DFT results

Compound  Symmetry  experiment  Functional  Remark  Result
cubic perovskite lanthanum aluminum oxide  -  volume 11.08 Å³/atom (diffraction)  PET-OMAD-S (machine-learned potential)  -  volume 11 Å³ per atom
BiSbTe3  R3m  -  PBE+D3(BJ)  doubtful: the gap is so narrow that the bands may be crossed or inverted  calculated band gap 0.1 eV